{"formula": "MoReTe4", "sg": "C2/m, #12", "case": "-1.2% [010] uniaxial strain", "xc": "rev-vdW-DF2", "remark": "doubtful", "energy relative to the unstrained cell [meV/atom]": 1.027}
{"formula": "Nd6Hf3Cr4Ni", "sg": "P6_3/mmc, #194", "xc": "DFT-PBE", "formation energy [eV per atom]": 0.34}
{"formula": "Ga4P2AsSb", "sg": "R3m, #160", "xc": "DFT-PBE", "elastic constant C44 [GPa]": 35.01, "Poisson's ratio (Hill average)": 0.247, "Vickers hardness (empirical estimate) [GPa]": 5.592, "longitudinal speed of sound in a polycrystal [km/s]": 4.845, "transverse speed of sound in a polycrystal [km/s]": 2.808, "elastic Debye temperature [K]": 322.8}
{"formula": "HfTi2VO8", "sg": "P2, #3", "xc": "MACE-MPA-0 (machine-learned potential)", "volume [Å³ per atom]": 11.0}
{"formula": "SnSi11", "sg": "R3, #146", "xc": "DFT (LDA)", "volume [Å³ per atom]": 20.6}
{"formula": "MgCd2ZnO4", "sg": "R3m, #160", "xc": "DFT (LDA)", "computed band gap [eV]": 0.20}
{"formula": "Ga3AlSb4", "sg": "Pmm2, #25", "case": "-0.75% [010] uniaxial strain", "xc": "HSE06@PBE", "computed smallest direct gap [eV]": 1.002}
{"formula": "Ru4GeSi3", "sg": "R3", "xc": "DFT-PBEsol", "density [g/cm³]": 8.805, "mean distance to the nearest neighbour [Å]": 2.401, "lattice constant a [Å]": 6.664, "lattice constant c [Å]": 8.256, "mean distance from the Ru site to its 13 nearest neighbours [Å]": 2.706}
{"formula": "Cd2SeTe", "sg": "R3m, #160", "case": "(0001) in-plane biaxial strain of +3%", "xc": "PET-OMat-S (machine-learned potential)", "energy relative to the unstrained cell [meV/atom]": 12.62, "mean in-plane stress, positive in tension [GPa]": 1.974}
{"formula": "TiNbCo4", "sg": "F-43m, #216", "xc": "DFT-PBEsol", "formation energy [eV per atom]": -0.28}
{"formula": "CsNaBeF4", "sg": "P6_3, #173", "xc": "SevenNet-0 (machine-learned potential)", "remark": "without LO-TO splitting", "highest zone-center phonon [cm⁻¹]": 810}
{"formula": "Ti2CSn MAX phase", "sg": "P6_3/mmc, #194", "case": "(0001) in-plane biaxial strain of +0.8%", "xc": "DFT-PBEsol", "lattice constant a [Å]": 3.165, "lattice constant c [Å]": 13.57, "density [g/cm³]": 6.389, "mean distance to the nearest neighbour [Å]": 2.332, "shortest distance from Ti to its first shell of neighbours [Å]": 2.131, "longest distance from Ti to its first shell of neighbours [Å]": 2.131, "lab value": "unstrained Ti2CSn (211 MAX phase, P63/mmc): density 6.36 g/cm³ (theoretical density from lattice parameters); unstrained Ti2CSn (211 MAX phase, hexagonal, P63/mmc): a = 3.164, c = 13.69 Å (powder, 300 K, synchrotron XRD)"}
{"formula": "V3Al3B5", "sg": "P63/mmc", "xc": "DFT-PBE", "lattice constant a [Å]": 3.421, "lattice constant c [Å]": 24.52}
{"formula": "SnGeSe2", "sg": "Pmc2_1, #26", "case": "+1% [100] uniaxial strain", "xc": "DFT (LDA)", "computed smallest direct gap [eV]": 0.747}
{"formula": "Al4SbPAs2", "sg": "Pm", "xc": "PET-OMat-S (machine-learned potential)", "shear modulus (Hill average) [GPa]": 35.69, "Young's modulus (Hill average) [GPa]": 90.21, "Poisson's ratio (Hill average)": 0.264, "Vickers hardness (empirical estimate) [GPa]": 5.389, "longitudinal speed of sound in a polycrystal [km/s]": 5.645, "transverse speed of sound in a polycrystal [km/s]": 3.198}
{"formula": "YNbO4 (yttrium niobate)", "sg": "P-4m2, #115", "xc": "DFT-PBE", "lowest optical phonon at the zone centre (negative if imaginary) [cm⁻¹]": -199.9}
{"formula": "SrPbZr2O6", "sg": "I-42m, #121", "case": "(001) in-plane biaxial strain of +1.5%", "xc": "MACE-MPA-0 (machine-learned potential)", "energy relative to the unstrained cell [meV/atom]": 5.174, "mean in-plane stress, positive in tension [GPa]": 3.736}
{"formula": "MgPbSe2", "sg": "R3m, #160", "xc": "DFT-PBEsol", "remark": "doubtful: the cell is unstable against strain in DFT", "elastic constant C11 [GPa]": 40.42, "elastic constant C12 [GPa]": 33.26, "elastic constant C13 [GPa]": 28.71, "elastic constant C33 [GPa]": 61.61, "elastic constant C44 [GPa]": -17.60}
{"formula": "AlOCl (aluminium oxychloride)", "sg": "Pmmn, #59", "xc": "PBE+D3", "volume [Å³ per atom]": 15.1, "lab value": "volume 16.71 Å³/atom (diffraction)"}
{"formula": "CoNi2", "sg": "P-3m1, #164", "case": "+6.75% shear, axes [1-100] and [0001]", "xc": "DFT-PBEsol", "density of states within about 0.2 eV of the Fermi level [states/eV per atom]": 1.194, "mean Fermi velocity [10⁵ m/s]": 3.053, "spin polarisation near the Fermi level [%]": -73.69, "largest spin moment on one atom [μB]": 1.664, "energy relative to the unstrained cell [meV/atom]": 13.19, "shear stress [GPa]": 5.765}
{"formula": "K2SnBr6 (potassium hexabromostannate)", "sg": "P2_1/c, #14", "xc": "DFT-r2SCAN", "computed smallest direct gap [eV]": 2.175}
{"formula": "Mn2Fe2PtNi5", "sg": "P4mm, #99", "case": "-1% [001] uniaxial strain", "xc": "RPBE", "density of states within about 0.2 eV of the Fermi level [states/eV per atom]": 0.989, "spin polarisation near the Fermi level [%]": -48.79, "largest spin moment on one atom [μB]": 3.469}
{"formula": "ZrWN2", "sg": "P-6", "case": "-0.5% biaxial strain in the (10-10) plane", "xc": "DFT-PBE", "volume [Å³ per atom]": 11.8}
{"formula": "SiSn", "sg": "P63mc", "case": "started as P63mc (form 1)", "xc": "DFT-PBEsol", "energy relative to the R3m structure [meV/atom]": 2.11}
{"formula": "Sn4S2TeSe", "sg": "Pm, #6", "case": "(001) in-plane biaxial strain of +1.2%", "xc": "mBJ", "computed smallest direct gap [eV]": 1.072}
{"formula": "HfTaSi", "sg": "Pnma, #62", "xc": "PET-OMat-S (machine-learned potential)", "remark": "without LO-TO splitting", "highest zone-center phonon [cm⁻¹]": 390}
{"formula": "zeta-Mn2N", "sg": "Pbcn", "case": "+1.2% uniaxial strain along [001]", "xc": "DFT-PBE", "longest distance from Mn to its first shell of neighbours [Å]": 1.958, "mean transverse strain [%]": -0.318}
{"formula": "BiInSe3", "case": "nanosheet, biaxially strained in plane by +3%", "xc": "DFT-PBEsol", "lowest optical phonon at the zone centre (negative if imaginary) [cm⁻¹]": 30.98}
{"formula": "ScGaN2", "sg": "P-3m1, #164", "case": "in the ScInN2 lattice", "xc": "GW (G0W0 from PBEsol)", "computed band gap [eV]": 1.21}
{"formula": "Ca3Ag3AsP2", "sg": "P-62m, #189", "case": "P-62m ordering, 44% unlike pairs", "xc": "r2SCAN+D3(BJ)-ATM", "computed band gap [eV]": 0.00}
{"formula": "Pb3Si3N8", "sg": "R-3m", "xc": "LAK", "remark": "doubtful: the gap is so narrow that the bands may be inverted", "hole mass (harmonic mean over directions) [m_e]": 0.618}
{"formula": "TaRu2Co3", "sg": "P3m1, #156", "xc": "DFT-PBEsol", "magnetic moment [μB per atom]": 0.51}